First-principles data

MACE-MPA-0 (machine-learned potential) predicts that IrCo5Al2 in Amm2, orthorhombic has a lowest optical phonon at the zone centre (negative if imaginary) of 72.42 cm⁻¹.

PBEsol predicts that Sn2MnTe2F2 in P-4m2, tetragonal has a net moment of 0.00 μB per atom.

MACE-MPA-0 (machine-learned potential) gives Ta3Co2Mo4 in P-3m1 a shear modulus (Hill average) of 59.86 GPa, a Young's modulus (Hill average) of 164.9 GPa, an elastic constant C11 of 302.2 GPa, an elastic constant C12 of 175.8 GPa, an elastic constant C13 of 187.1 GPa and an elastic constant C33 of 314.4 GPa.

HSE06@PBE gives potassium germanium fluoride in P-3m1, trigonal a computed smallest direct gap of 8.478 eV.

r²SCAN gives AgGaO2 in Pna21 (+1% biaxial strain in the (100) plane, other dimensions held) a mean electron mass of 0.22 electron masses.

PBE0@PBE predicts that Y4HfZr3O14 in R-3m, rhombohedral (+3% biaxial strain parallel to (0001), zero out-of-plane strain) has a computed band gap of 5.57 eV.

HSE06 predicts that Tl4C2SeS5 in C2, monoclinic (remark: doubtful: it includes the strain energy of another functional's geometry) has an energy of formation of -0.08 eV per atom.

PBEsol gives ScNi5 in P6/mmm, hexagonal a density of states within about 0.2 eV of the Fermi level of 1.052 states/eV per atom, a spin polarisation near the Fermi level of -16.88 % and a largest spin moment on one atom of 0.311 μB.

HSE06 gives UNi2P2 in P4/nmm, tetragonal (remark: doubtful) an energy of formation of -1.07 eV per atom.

vdW-DF-cx predicts that Cu3NO3Se in R3c has a hole mass (harmonic mean over directions) of 2.511 m_e.

HSE06+D3 predicts that Ta2Se5 in Pmmn, orthorhombic (-2% equibiaxial strain in (001)) has a longest distance from Ta to its first shell of neighbours of 2.623 Å and a strain normal to the (001) plane of 1.662 %.

PET-OMat-S (machine-learned potential) gives La6InGa2 in P-62m, hexagonal an elastic constant C44 of 18.47 GPa, a Poisson's ratio (Hill average) of 0.322, a longitudinal speed of sound in a polycrystal of 3.074 km/s, a transverse speed of sound in a polycrystal of 1.577 km/s and an elastic Debye temperature of 166.4 K.

PBEsol+DMFT gives Co7Al in Fm-3m, cubic (+0.8% equibiaxial strain in (001)) a computed band gap of 0.00 eV.

r²SCAN gives RuIn3 in P4_2/mnm, tetragonal (+0.75% equibiaxial strain in (110)) a computed smallest direct gap of 0.701 eV.

r²SCAN+D3(BJ) gives Hf2NbSe6 in C2/m, monoclinic a density of states within about 0.2 eV of the Fermi level of 0.348 states/eV per atom.

BEEF-vdW gives Heusler FeCo2In a computed band gap of 0.00 eV.

HSE06 predicts that Hg3Zn2Se5 in Cm, monoclinic has a computed band gap of 0.63 eV.

HSE06 predicts that MgZn2O3 in P-3m1, trigonal has a computed smallest direct gap of 3.350 eV. In the lab, MgZn2O3 (alloy, P63mc) shows a band gap of 3.99 eV (film, optical transmission).

rVV10 gives C14H24N2NiO15P4 in C2/c, monoclinic (at 1.5 GPa) a largest spin moment on one atom of 1.588 μB.

r²SCAN gives Sc4As3S in Cmmm, orthorhombic a volume of 19.8 Å³ per atom.

r²SCAN gives Zr3TaC4 in Pm-3m a volume of 12.5 Å³ per atom.

EAM (force field) predicts that Fe3Co3Ni4 in P3m1, trigonal has a volume of 11.2 Å³ per atom.

HSE06+D3 gives C7H3F2N in P21/m a shortest distance from H to its first shell of neighbours of 1.080 Å and a longest distance from H to its first shell of neighbours of 1.081 Å.

rVV10 predicts that VCdBr4 in C2/m, monoclinic (120° spin spiral) has a mean distance to the nearest neighbour of 2.689 Å.

vdW-DF-cx gives LuCuO3 in Pm-3m, cubic (remark: doubtful: it includes the strain energy of another functional's geometry) an energy of formation of -1.88 eV per atom.

AK13 gives B7NP6 in I-4m2 a hole mass (harmonic mean over directions) of 0.334 m_e.

PBEsol predicts that Ca3Ag2In in P4/mmm, tetragonal (remark: doubtful) has a transverse speed of sound in a polycrystal of 2.084 km/s and an elastic Debye temperature of 235.7 K.

rVV10 gives NiNb2S4Se2 in C2/m, monoclinic a density of states within about 0.2 eV of the Fermi level of 0.201 states/eV per atom, a shear modulus (Hill average) of 21.28 GPa, a Young's modulus (Hill average) of 54.84 GPa and a Poisson's ratio (Hill average) of 0.288.

r²SCAN gives MnCo5Tl6 in Cmmm, orthorhombic (remark: doubtful: it relaxed to a cell whose proportions differ from the given one's by over 8%) a volume of 18.5 Å³ per atom.

HSE06+D3 predicts that C6H6N4O2 in P-1, triclinic (-1.5% equibiaxial strain in (001)) has a longest distance from N to its first shell of neighbours of 1.332 Å and a strain normal to the (001) plane of 1.550 %.

PBEsol gives Ga5AlN3P3 in P3m1, trigonal (fixed Ga5AlN3As3 cell) a density of states within about 0.4 eV of the Fermi level of 0.084 states/eV per atom.

HSE06 gives La2Y3LuO9 in P3m1, trigonal a lattice constant a of 3.731 Å, a lattice constant c of 17.80 Å, a density of 6.681 g/cm³ and a mean distance to the nearest neighbour of 2.311 Å.